Na3FeO3 (Cc): calculated and measured properties

Volume
- calculated, r²SCAN+U: 13.67 Å³/atom
- measured: 14.05 Å³/atom (diffraction)